Computed values

| crystal | symmetry | system | experiment | method | remark | result |
|---|---|---|---|---|---|---|
| PbHfH6 | C2/m | - | - | RPBE | - | average volume per atom 9.4 Å3/atom |
| LuAg2FeO4 | C2/m | - | - | SevenNet-0 (machine-learned potential) | without LO-TO splitting | top zone-centre optical mode 602 cm⁻¹ |
| Pd3As | I-4 | +1% biaxial strain in the (001) plane | - | r2SCAN meta-GGA | - | out-of-plane strain ε_⊥ for the (001) orientation -1.406 % |
| VFe | Pm-3m | - | ordered moment 0.9 μB (for Fe, ordered alloy, sublattice average, slight atomic disorder, neutron diffraction) | DFT (PBEsol) | - | elastic stiffness c12 203.7 GPa; elastic stiffness c44 73.86 GPa; largest on-site spin moment 0.925 μ_B |
| MoRu | P-3m1 | - | - | PW91 | - | mean density of states in a window of roughly ±0.2 eV centred on E_F 1.049 states/eV per atom |
| HfSSe | P2/m | +3% biaxial strain in the (100) plane | - | GW (G₀W₀@LDA) | - | computed band-gap energy 1.20 eV |
| KCo2In9 | P6/mmm | - | volume 23.63 Å³/atom (293 K, diffraction) | r2SCAN meta-GGA | - | average volume per atom 23.4 Å3/atom |
| otavite (CdCO3) | R-3c | +3% biaxial strain in the (0001) plane | unstrained CdCO3 (otavite, calcite type, R-3c): refractive index 1.612 (at 589 nm, along c) | DFT (PBEsol) | - | frequency of the lowest Γ-point optical mode (negative values denote imaginary frequencies) 95.20 cm⁻¹; orientationally averaged electronic relative permittivity ε_r,∞ 3.449; n_avg (long-wavelength limit, mean over directions) 1.857; extraordinary minus ordinary refractive index -0.293 |
| Ta4InTe4Se4 | F-43m | - | - | LAK | doubtful: it includes the strain energy of another functional's geometry | ΔE_f -0.58 eV per atom |
| Pt3Ni3GeSi2 | I-4m2 | +1.5% biaxial strain in the (001) plane, other dimensions held | - | DFT (PBEsol) | - | mean density of states in a window of roughly ±0.2 eV centred on E_F 0.355 states/eV per atom; energy relative to the unstrained structure 8.494 meV atom⁻¹; average in-plane stress (tensile positive) 6.148 GPa |
| InBiSb4Se6Te3 | - | isolated sheet, +1.2% biaxial strain in its plane | - | DFT (PBE) | doubtful | conduction band minimum below the vacuum level 4.51 eV |
| ordered WSe1.25Te0.75 | Cm | - | - | HSE06@PBE | - | computed lowest direct band-gap energy E_dir 1.424 eV |